[rev-vdW-DF2] lanthanum tritelluride (No. 63): heat of formation = -1.1 eV atom⁻¹
[optB88-vdW] beta-magnesium silicide: heat of formation = -0.2 eV atom⁻¹ [experimental value: formation enthalpy -67 kJ/mol]
[r2SCAN+D3] TmAu3 (Pmmn): V/N = 19 Å^3/atom [experimental value: volume 18.83 Å³/atom (diffraction)]
[BEEF-vdW, with its ensemble's spread] B27 iron monoboride: heat of formation = -0.3 eV atom⁻¹ [experimental value: formation enthalpy -71.2 kJ/mol (orthorhombic)]
[vdW-DF3-opt2] sodium metaborate (No. 167): a-axis lattice constant = 11.913 Å, lattice parameter c = 6.312 Å [experimental value: a = 11.925, c = 6.439 Å (X-ray diffraction)]
[rev-vdW-DF2] CeOs4P12 (Im-3): modulus of elasticity in shear (isotropic) = 121 GPa, E (polycrystalline average) = 296 GPa, effective isotropic Poisson ratio = 0.223, elastic tensor component C11 = 347 GPa, elastic tensor component C12 = 93.8 GPa, elastic tensor component C13 = 93.8 GPa
[r2SCAN+rVV10] CsCl-type ruthenium aluminide: elastic tensor component C33 = 354 GPa, elastic tensor component C44 = 138 GPa, elastic tensor component C66 = 138 GPa
[BLYP] CaMn2O4 marokite (remark: in its own antiferromagnetic order): magnetization M = 0.0 Bohr magnetons per atom